Calculated properties

Ba2CuO2Cl (space group R-3m, no. 166) / DFT-PBE / computed energy band gap: 2.37 eV
AgSbO3 (space group Fd-3m, no. 227) / evGW0 / computed energy band gap: 2.82 eV; vs expt.: optical gap 2.3 eV (at room temperature, by spectroscopic ellipsometry, on a polished pressed pellet)
TiVSn (space group I4/mmm, no. 139) / DFT-r2SCAN / computed energy band gap: 0.00 eV
AgGeI3 (space group P3m1, no. 156) / DFT-HSE06 / computed energy band gap: 1.19 eV
La2MoO6 (space group I-42m, no. 121) / DFT-HSE06 / computed energy band gap: 5.17 eV; vs expt.: band gap 3.65 eV (powder, absorption edge from reflection spectrum)
RbAuBr3Cl (space group C2, no. 5) / DFT-HSE06 / computed energy band gap: 2.44 eV
BaMg2Te3 (space group Cmcm, no. 63) / r2SCAN+rVV10 / computed energy band gap: 1.83 eV
CoP2 (space group Pnnm), no spin / DFT-PBE / computed energy band gap: 0.00 eV; vs expt.: CoP2 (P21/c): band gap 0.34 eV (powder, temperature dependence of resistivity)
GdCr2GaGe (space group I4mm) / DFT-r2SCAN / computed energy band gap: 0.00 eV
TmMg5Tl3 (space group Fmm2) / DFT-r2SCAN (remark: 4f levels left out) / computed energy band gap: 0.00 eV
Ag2CoBr4 (space group I-42m, no. 121) / r2SCAN+rVV10 / computed energy band gap: 1.65 eV
Li2CdGeSe4 (space group I-4, no. 82) / DD-r2SCANH with spin-orbit coupling / computed energy band gap: 3.33 eV; vs expt.: Li2CdGeSe4 (orthorhombic): band gap 2.5 eV
PdGeI6 (space group R-3, no. 148) / DFT-HSE06 / computed energy band gap: 0.30 eV
KPtTaTe3 (space group C2/m, no. 12), spin-unpolarized / DFT-r2SCAN / computed energy band gap: 0.06 eV
Cs2RbYBr6 (space group P21/c) / DFT-HSE06 / computed energy band gap: 5.78 eV
TlAgI2 (space group I4/mcm) / DFT-HSE06 / computed energy band gap: 2.02 eV
K2AuP (space group Cmcm, no. 63) / DFT-HSE06 / computed energy band gap: 1.48 eV
Cs2ScGaBr6 (space group Fm-3m, no. 225) / DFT-HSE06 / computed energy band gap: 3.34 eV
PbCdOF2 (space group Cmcm) / DFT-HSE06 / computed energy band gap: 3.17 eV
NiMnO3 (space group Pm-3m, no. 221) / DFT-r2SCAN / computed energy band gap: 0.00 eV; vs expt.: NiMnO3 (rhombohedral, R-3): band gap 2.2 eV (nanostructure, UV-visible absorption)
RbMn2TcN4 (space group I-42m, no. 121) / r2SCAN+rVV10 / computed energy band gap: 0.00 eV
Al3SbSe4 (space group Pnma, no. 62) / r2SCAN+rVV10 / computed energy band gap: 1.36 eV
Sr3GaP3 (space group Cmce, no. 64) / r2SCANh / computed energy band gap: 1.50 eV
LiAlO2 (space group I-42d, no. 122) / r2SCANh / computed energy band gap: 6.86 eV